Computed values

Within HSE06, Pb substituting for Li (site 2 of 2) in Li3AlGa2O6 (C2/m) (1 in 12) is found to have a calculated widest gap near the Fermi level of 4.397 eV and a calculated gap between filled and empty levels of 0.000 eV. Cu2ZnGeTe4 (I-42m) was studied in HISS (remark: doubtful), where its calculated widest gap near the Fermi level equals 0.824 eV and its calculated gap between filled and empty levels equals 0.824 eV. Bi2CdMgCs2 (P-4m2, no. 115) was studied in ωB97X (remark: doubtful), where its calculated widest gap near the Fermi level equals 4.559 eV and its calculated gap between filled and empty levels equals 4.559 eV. Te substituting for Zn in chalcopyrite ZnSnP2 (I-42d) (10% Te) was studied in HSE06, where its calculated widest gap near the Fermi level equals 1.131 eV and its calculated gap between filled and empty levels equals 1.131 eV. When undoped ZnSnP2 (I-42d) is measured, the band gap is 1.68 eV. A neutral F interstitial in SrCoAsO6 (P312) (27-atom cell) was studied in HSE06, where its calculated widest gap near the Fermi level equals 1.857 eV, its calculated gap between filled and empty levels equals 1.857 eV, its net spin moment of the cell equals 3 μB and its largest spin moment on one atom equals 1.438 μB. Within DD-r2SCANH, a neutral iodine self-interstitial (I_i) in PbScIO6 (P312, no. 149) (supercell of 27 atoms) (remark: doubtful) is found to have a calculated widest gap near the Fermi level of 1.590 eV. Within GW (G0W0 from HSE06), mercury incorporated on the aluminum sublattice (HgAl) (site 2 of 4) in kyanite (Al2SiO5) (1-in-8 replacement) is found to have a calculated widest gap near the Fermi level of 3.571 eV and a calculated gap between filled and empty levels of 2.615 eV. Measurements on undoped Al2SiO5 (kyanite, P-1) find a band gap of 9.4 eV (300 K, normal-incidence specular reflectance). Cobalt incorporated on the tin sublattice (CoSn) in 2H-SnS2 (1-in-9 replacement) was studied in rVV10, where its calculated widest gap near the Fermi level equals 0.787 eV and its calculated gap between filled and empty levels equals 0.000 eV. When undoped SnS2 (P-3m1) is measured, the band gap is 2.31 eV. Within r2SCAN+rVV10, Sn4S6SeTe (Cm) is found to have a calculated widest gap near the Fermi level of 0.504 eV and a calculated gap between filled and empty levels of 0.504 eV. Within r2SCAN+SOC, a neutral mercury-on-zinc antisite (HgZn) (next to 3 S and 1 Se) in Zn2HgSSe2 (P3m1, no. 156) (supercell of 24 atoms) is found to have a calculated widest gap near the Fermi level of 0.302 eV and a calculated gap between filled and empty levels of 0.302 eV. Within HSE06, a neutral gallium vacancy (VGa) (site 3 of 6) in Ga4AsSb3 (Cm, no. 8) (supercell of 32 atoms) is found to have a calculated widest gap near the Fermi level of 0.362 eV and a calculated gap between filled and empty levels of 0.000 eV. Experimentally, undoped GaAs0.25Sb0.75 (alloy, F-43m) has a band gap of 0.68 eV (polycrystal, 300 K, optical). Within HSE06, a neutral zinc vacancy (VZn) in Zn3Mg4O7 (R3, no. 146) (supercell of 28 atoms) is found to have a calculated widest gap near the Fermi level of 3.915 eV, a calculated gap between filled and empty levels of 0.260 eV, a net spin moment of the cell of 2 μB and a largest spin moment on one atom of 0.390 μB. Oxygen incorporated on the chlorine sublattice (OCl) (2-fold site) in MnKCl3 (I4/mcm, no. 140) (1-in-24 replacement) was studied in PBEsol0, where its calculated widest gap near the Fermi level equals 3.271 eV, its calculated gap between filled and empty levels equals 3.271 eV, its net spin moment of the cell equals 1 μB and its largest spin moment on one atom equals 4.531 μB. Calcium incorporated on the zinc sublattice (CaZn) in rocksalt ZnO (Ca doping level: 12.5%) was studied in Hartree-Fock, where its calculated widest gap near the Fermi level equals 11.74 eV and its calculated gap between filled and empty levels equals 11.74 eV. In experiments on undoped ZnO (hexagonal), the band gap is 3.3 eV (4 K, direct). Si substituting for B in SrB2F8 (C2/m) (1 in 8) was studied in r2SCAN+D3(BJ)-ATM, where its calculated widest gap near the Fermi level equals 5.002 eV and its calculated gap between filled and empty levels equals 2.478 eV. Within HSE06, zinc incorporated on the gallium sublattice (ZnGa) (next to 4 As) in Ga4InP2As3 (I-4m2, no. 119) (1-in-20 replacement) is found to have a calculated widest gap near the Fermi level of 1.328 eV and a calculated gap between filled and empty levels of 0.000 eV. CuNaCsP (P2_1/m, no. 11) was studied in r2SCANh, where its calculated widest gap near the Fermi level equals 1.302 eV and its calculated gap between filled and empty levels equals 1.302 eV. Within HISS, Ni2B2ClF9 (P1, no. 1) (dopants close together) (remark: not the ground state) is found to have a calculated widest gap near the Fermi level of 5.853 eV, a calculated gap between filled and empty levels of 5.853 eV, a net spin moment of the cell of 8 μB and a largest spin moment on one atom of 1.822 μB. Nitrogen incorporated on the sulfur sublattice (NS) (site 2 of 5) in Zn7CdS5Se3 (P3m1, no. 156) (1-in-15 replacement) was studied in HSE06, where its calculated widest gap near the Fermi level equals 2.451 eV and its calculated gap between filled and empty levels equals 0.000 eV. Within r2SCAN+rVV10, V substituting for Nb (site 1 of 2) in NbS3-I (P-1) (1 in 8) is found to have a calculated widest gap near the Fermi level of 0.436 eV and a calculated gap between filled and empty levels of 0.436 eV. Experiment gives undoped NbS3 (P-1) a band gap of 1.0 eV (photoconduction edge). Ge4Si (Cm) was studied in PBEsol, where its calculated widest gap near the Fermi level equals 0.336 eV and its calculated gap between filled and empty levels equals 0.336 eV. Experiment gives Ge0.8Si0.2 (alloy, Fd-3m) a band gap of 0.86 eV (single crystal). Ag2HgSiS4 (I-42m) was studied in HSE06, where its calculated widest gap near the Fermi level equals 1.558 eV and its calculated gap between filled and empty levels equals 1.558 eV. Within GAM, a neutral cadmium self-interstitial (Cd_i) in Zn3CdS2Te2 (Pm, no. 6) (supercell of 32 atoms) is found to have a calculated widest gap near the Fermi level of 0.708 eV and a calculated gap between filled and empty levels of 0.708 eV. V3SrO7 (Pmmn, no. 59) was studied in MVS (remark: doubtful), where its calculated widest gap near the Fermi level equals 2.253 eV.